Calculated properties

SiCl3 (R-3), at 6 GPa | RS-DDH | theoretical direct band gap: 7.474 eV
orthorhombic AgSbO2 (Pnma, no. 62) | HSE | theoretical direct band gap: 2.213 eV
orthorhombic hafnium zirconate (HfZrO4) (Pmmn, no. 59), +1.5% shear deformation between [010] and [100] | HSEsol | theoretical direct band gap: 5.792 eV
rhombohedral GeAs2Te4 (R-3m, no. 166), (0001) plane strained biaxially by -1.2% | rVV10 | theoretical direct band gap: 0.334 eV
Sc3InN4 (Pm-3m), -1% uniaxial strain along [111] | HSE | theoretical direct band gap: 1.722 eV
Mg3AlGaS6 (R3m) | DFT-LDA | theoretical direct band gap: 0.469 eV
orthorhombic MgLu2O4 (Imma, no. 74) | BEEF-vdW | theoretical direct band gap: 3.700 eV
InGaO3 II, under 3 GPa pressure | HSE | theoretical direct band gap: 3.667 eV [lab value: InGaO3 (β-Ga2O3 type, C2/m) at ambient pressure: band gap 3.3 eV (approximate)]
27R-carborundum, (0001) plane strained biaxially by -0.8% | HSEsol | theoretical direct band gap: 4.163 eV [lab value: unstrained SiC (3C, F-43m): smallest direct gap 5.8 eV (X5v-X1c critical point transition, assigned with band calculation, reflectivity)]
Mg3ZnO4 (Pmm2), at 8 GPa | LC-ωPBE | theoretical direct band gap: 10.27 eV
BaPbHf2O6 (Imm2) | HSE | theoretical direct band gap: 5.124 eV
InS (R-3m), +3% shear strain between [11-20] and [0001] | r2SCANh | theoretical direct band gap: 1.802 eV [lab value: unstrained InS (orthorhombic, Pnnm): smallest direct gap 2.58 eV (single crystal, 10 K, optical absorption)]
α-elemental boron (R-3m, no. 166) | HSE12s | theoretical direct band gap: 2.358 eV [lab value: B (amorphous): smallest direct gap 1.38 eV (film, from spectral dependence of imaginary permittivity, optical constants)]
hexagonal CsLiS (P-6m2, no. 187), at the lattice parameters of CsLiSe | DFT-LDA | theoretical direct band gap: 2.038 eV
rhombohedral InAl3As2Sb2 (R3m, no. 160) | r2SCAN+rVV10 | theoretical direct band gap: 0.787 eV
monoclinic Sr2ZnPbTe4 (P2/m, no. 10) | GW (G0W0 from PBEsol) | theoretical direct band gap: 1.297 eV
LiH (R3m), -3% biaxial strain in the (0001) plane | rev-vdW-DF2 | theoretical direct band gap: 3.440 eV
rhombohedral Ta2W2O11 (R-3m, no. 166) | DD-r2SCANH | theoretical direct band gap: 5.399 eV
tetragonal InAl2P2As (I-4m2, no. 119), -3.6% uniaxial strain parallel to [110] | GGA-PBEsol | theoretical direct band gap: 1.599 eV
tetragonal AlInN2 (P-4m2, no. 115), +3% uniaxial deformation along [100], cell otherwise fixed | WC | theoretical direct band gap: 0.871 eV [lab value: Al0.5In0.5N (alloy, wurtzite, P63mc): optical gap 2.56 eV (film, sputtered on sapphire, degenerate n-type 10^20-10^21 cm-3, Burstein-Moss shifted)]
trigonal Mg2Ga2Se3Te2 (P-3m1, no. 164), at the lattice parameters of Mg2Al2Se3Te2 | rev-vdW-DF2 | theoretical direct band gap: 1.226 eV
tetragonal KNa4CuO2Se (P4/mmm, no. 123) | HSE | theoretical direct band gap: 2.962 eV
2H-tin(IV) sulfide, (10-10) plane strained biaxially by +0.8% | BEEF-vdW | theoretical direct band gap: 1.856 eV [lab value: unstrained SnS2 (P-3m1): smallest direct gap 2.88 eV (optical measurement)]
KC (P-62m) | r²SCAN | theoretical direct band gap: 3.997 eV
orthorhombic InGa2Al2P5 (Imm2, no. 44) | HSE | theoretical direct band gap: 2.325 eV
Ba2LaTaO6 (R-3), +2.4% uniaxial strain along [1-100] | HSE (remark: doubtful: the cells may differ in a second way, such as a distortion that only some of them made, so their differences needn't come from the stated change) | theoretical direct band gap: 5.212 eV | stress along the uniaxial loading direction (positive for tension): 2.989 GPa
Ba3HfZrTiO9 (P3m1), -1% biaxial strain in the (0001) plane | M06-SX | theoretical direct band gap: 4.886 eV
orthorhombic Cd2ZrO4 (Pbam, no. 55), at the lattice parameters of Ca2ZrO4 | M06 | theoretical direct band gap: 3.479 eV
trigonal actinium(III) oxide (Ac2O3) (P-3m1, no. 164), under 12 GPa pressure | HSE | theoretical direct band gap: 5.262 eV
trigonal KLiBe2As2 (P-3m1, no. 164) | HSE | theoretical direct band gap: 2.286 eV
tetragonal K3In2Br5 (I4/mmm, no. 139) | DFT-LDA | theoretical direct band gap: 1.253 eV
NaSr2LiCl6 (R3) | DD-r2SCANH | theoretical direct band gap: 8.805 eV